DFT results

According to r²SCAN, Ca4Au3In (Pmmm) has a volume of 25 Å³ per atom. According to r²SCAN+rVV10, In10IrS10 (Pbam) has a volume of 24 Å³ per atom. At the r²SCAN level, Li3SmY2S6 (C2/m) shows a volume of 21 Å³ per atom. According to r²SCAN, Mg3RuPd2Sn3 (P-62m) has a volume of 19 Å³ per atom. According to r²SCAN, BaNi3Sb2 (C2/m) has a volume of 21 Å³ per atom. At the r²SCAN level, HfSbS (C2/m) shows a volume of 24 Å³ per atom. According to r²SCAN+rVV10, Cs3AuH4 (Imm2) has a volume of 24 Å³ per atom. According to r²SCAN+rVV10, La4PSe2S (P2/m) has a volume of 27 Å³ per atom. At the r²SCAN level, filled skutterudite SrOs4Sb12 shows a volume of 24 Å³ per atom. According to r²SCAN, Ca8CuZn2 (Cm) has a volume of 34 Å³ per atom. According to r²SCAN+rVV10, BaPb2SnBr8 (P2/m) has a volume of 37 Å³ per atom. At the r²SCAN level, VRhB3 (Cmcm) shows a volume of 9 Å³ per atom. According to r²SCAN+U, Cs2NaCeBr6 (Fm-3m) has a volume of 38 Å³ per atom. According to r²SCAN, Sr2CuNpO6 (C2/m) has a volume of 14 Å³ per atom. According to r²SCAN, ordered Mg0.5Cd0.5S (P3m1) has a volume of 22 Å³ per atom. According to r²SCAN, YTi2Si2 (I4/mmm) has a volume of 19 Å³ per atom. At the r²SCAN level, Hf6BAs2 (P-62m) shows a volume of 18 Å³ per atom. According to r²SCAN+rVV10, CsMnScS3 (Cmcm) has a volume of 25 Å³ per atom. According to r²SCAN, NaAgC2 (P4/mmm) has a volume of 18 Å³ per atom. According to r²SCAN+U, Ba3MgNp2O9 (C2) has a volume of 16 Å³ per atom. According to r²SCAN+rVV10, C8H20Br2CoO6 (P-1) has a volume of 9 Å³ per atom. Experimentally, it has a volume of 9.81 Å³/atom (173 K, diffraction). At the r²SCAN+rVV10 level, K2MnGeSe4 (I-42m) shows a volume of 26 Å³ per atom. According to r²SCAN+rVV10, Li4RaBi2 (R-3m) has a volume of 27 Å³ per atom. At the r²SCAN level, ordered Ba0.8Sr0.2Mg (P4/mmm) shows a volume of 41 Å³ per atom. According to r²SCAN+rVV10, Tl4Dy3ErS8 (R-3m) has a volume of 26 Å³ per atom. According to r²SCAN, Sc2CuAu (Fm-3m) has a volume of 18 Å³ per atom. At the r²SCAN level, NaYPu2S4 (P2/m) shows a volume of 22 Å³ per atom. According to r²SCAN, BaSr14La (P4/mmm) has a volume of 56 Å³ per atom. According to r²SCAN+rVV10, boyleite (ZnSO4·4H2O) has a volume of 8 Å³ per atom. Experimentally, ZnSO4·4H2O (P21/c) has a volume of 8.74 Å³/atom (150 K, diffraction). At the r²SCAN+rVV10 level, Ga(NH3)3F3 (P21/c) shows a volume of 8 Å³ per atom. At the r²SCAN level, Hf5Ru6Al (Immm) shows a volume of 16 Å³ per atom. At the r²SCAN+rVV10 level, Zn(NH3)2Cl2 (Ima2) shows a volume of 11 Å³ per atom.